B3Ca4O10Y (#8) by a hybrid's calculation of manganese's light (HSE06 ΔSCF on r2SCAN+U's structure, scaled to measurement) -> energy of Mn²⁺'s emission 2.071 eV
GaO6Y3 (#36) by a fit to the RPA's screening (on r2SCAN's bands) -> inverse range of the screening 1.43 Å⁻¹
YMnB (Cmcm), (111) surface by r2SCAN meta-GGA -> surface energy 0.95 J/m2
CrB-type GeY by r2SCAN+rVV10 -> bulk modulus 88 GPa